Calculated properties

| formula | symmetry | system | functional | remark | result | experimental value |
|---|---|---|---|---|---|---|
| magnesium bismuth oxide (MgBi2O6) | C2/m | - | HSE06 | - | frequency of the lowest Γ-point optical mode (negative values denote imaginary frequencies) -149.4 cm^-1 | - |
| Ga3InN3As | P3m1 | - | r²SCAN | - | theoretical bandgap 0.0 eV | - |
| Mn-Ni-Ga compound MnNi3Ga2 | P-3m1 | +1.5% (0001) biaxial strain | r²SCAN | - | lattice parameter along the a axis 4.130 angstrom; lattice parameter c 4.987 angstrom; D_calc 8.351 g/cm^3; mean nearest-neighbour (NN) spacing 2.467 angstrom; shortest Ni nearest-neighbour distance 2.454 angstrom; maximum first-shell bond length around nickel 3.065 angstrom | - |
| Nb6MoRh | Cmmm | - | HSE06 | - | bulk modulus B 211 GPa | - |
| potassium gold oxide (KAuO2) | C2/m | - | SevenNet-0+D3(BJ) (machine-learned potential) | - | V/N 17 A^3/atom | KAuO2 (Pmmm): volume = 15.75 Å³/atom (diffraction) |
| Hf2Ge | I4/mcm | - | OFR2 | - | enthalpy of formation -0.7 eV atom⁻¹ | - |
| Ta-Ti-Mo compound TaTi2Mo9 | Immm | - | HSE06 | - | mean density of states in a window of roughly ±0.4 eV centred on E_F 0.494 states/eV per atom; enthalpy of mixing ΔH_mix from the Immm end members TiMo3 and TaMo3 1.211 meV per atom | - |
| HfPt3S3Se5 | Pm | - | rVV10 | - | V/N 22 A^3/atom | - |
| Mg2Zn3STe4 | R3m | - | r²SCAN | - | D_calc 4.561 g/cm^3; mean nearest-neighbour (NN) spacing 2.587 angstrom; lattice parameter along the a axis 4.311 angstrom; lattice parameter c 53.43 angstrom; average distance from the Mg site to its 4 nearest neighbors 2.740 angstrom | - |
| Cu2HgSiSeTe3 | Cm | - | r²SCAN | - | theoretical bandgap 0.1 eV | - |
| Hf-Li compound HfLi2 | P6/mmm | - | r²SCAN | - | V/N 19 A^3/atom | - |
| Ta2NiIrPt2Zn2 | C222 | - | PBEsol | - | mean density of states in a window of roughly ±0.4 eV centred on E_F 0.527 states/eV per atom; highest zone-center phonon frequency of the computed cell 225.6 cm^-1; enthalpy of mixing ΔH_mix from the I-4m2 end members TaIrPtZn and TaNiPtZn 1.980 meV per atom | - |
| Cd4Al | Immm | - | PBEsol | - | enthalpy of formation 0.1 eV atom⁻¹ | - |
| calcium cadmium copper oxide (Ca4CdCuO6) | C2/m | - | MACE-MPA-0 (machine-learned potential) | - | Debye temperature derived from elastic moduli 437.9 K | - |
| CdGa3 | P4/mmm | - | PET-OMAD-S (machine-learned potential) | - | frequency of the lowest Γ-point optical mode (negative values denote imaginary frequencies) 47.37 cm^-1 | - |
| Hg2MnZnS2Se2 | P1 | +3% (001) biaxial strain | LDA | - | net magnetic moment μ 0.0 μB per atom | - |
| SnSTe | I212121 | -3% uniaxial strain along [100], other dimensions held | SevenNet-l3i5+D3(BJ) (machine-learned potential) | doubtful: it relaxed to a cell whose proportions differ from the given one's by over 8%; without LO-TO splitting | highest phonon wavenumber at q = 0 (without LO–TO splitting) 294 cm^-1 | - |
| lanthanum yttrium molybdenum nitride (LaYMo2N6) | Amm2 | -2.25% (010) biaxial strain | r²SCAN | doubtful | static ε_r 26 | - |
| manganese iron silicide (MnFe2Si) | Fm-3m | - | PBEsol | - | lattice parameter along the a axis 5.520 angstrom; D_calc 7.691 g/cm^3; mean nearest-neighbour (NN) spacing 2.390 angstrom | a = 5.67 Å (polycrystal, 295 K, X-ray diffraction) |
| Ta4CO3 | Pm-3m | - | r²SCAN | - | mean density of states in a window of roughly ±0.4 eV centred on E_F 0.538 states/eV per atom | - |
| Ge3SeTe2 | P3m1 | +1.2% (0001) biaxial strain | r²SCAN | - | frequency of the lowest Γ-point optical mode (negative values denote imaginary frequencies) 47.36 cm^-1 | - |
| La-Pt-Zn compound LaPt4Zn | F-43m | - | PBEsol | - | bulk modulus B 177 GPa | - |
| Cu2GaAlS2Se2 | C2 | - | MACE-MPA-0 (machine-learned potential) | - | frequency of the lowest Γ-point optical mode (negative values denote imaginary frequencies) 68.45 cm^-1 | - |
| ZrNbGe2O8 | Immm | P = 5 GPa | HSE06 | - | V/N 11 A^3/atom | - |